Calculated properties

Compound	Symmetry	System	Theory	Remark	Result	measured
C5H6N2O5	P-1	at 6 GPa	vdW-DF-cx	-	computed band-gap energy 2.3 eV	-
GaB2As2Sb	Imm2	-	r²SCAN	-	average volume per atom 18 Å3/atom	-
Mn2SeTe	P3m1	-	LDA	not the ground state	C12 38.69 GPa; C13 37.46 GPa; C33 72.12 GPa; C44 11.01 GPa; largest single-site spin moment (m_max) 4.775 Bohr magnetons; Poisson's ratio (Voigt–Reuss–Hill average) 0.381	-
Mn2Hg2S3Te	Pmmm	-	HSE06	not the ground state	magnetic moment per atom 1.2 Bohr magnetons per atom	-
Ca2CrP3	P-1	-	r²SCAN+rVV10	-	computed band-gap energy 0.0 eV	-
orthorhombic Ti3Sn	-	-	r²SCAN	-	unit-cell edge length a 5.733 Å; b-axis lattice constant 10.49 Å; cell length c 4.736 Å; mass per unit volume 6.116 g/cm^3; avg. NN distance rNN 2.819 Å; min. Sn–1NN distance 2.866 Å	a = 5.87, b = 10.37, c = 4.76 Å (93 K, powder X-ray diffraction, on the paper's own axes); Ti3Sn (P63/mmc): density = 6 g/cm³
Cd2InSbO6	R3	-	PBEsol+D3(BJ)	-	computed band-gap energy 0.7 eV	-
Hf4TiSSe9	P3m1	-	HSE06+D3(BJ)	-	computed band-gap energy 0.6 eV	-
Pd2AuCuSn4	P312	-	rev-vdW-DF2	doubtful: it includes the strain energy of another functional's geometry	ΔEf -0.3 eV per atom	-
CClN	Pmmn	at 1.5 GPa	PBEsol+D3(BJ)	without LO-TO splitting	ω_max(Γ) 2220 cm-1	CClN (Pmmn) at ambient pressure: highest zone-centre phonon = 2210 cm⁻¹ (polycrystal, 78 K, Raman)
FeAg12In3	P4/mmm	-	HSE06	doubtful: it includes the strain energy of another functional's geometry	ΔEf 0.0 eV per atom	-
FeRhCo2	P4/mmm	-	PET-OMat-S (machine-learned potential)	-	ΔEf 0.0 eV per atom	-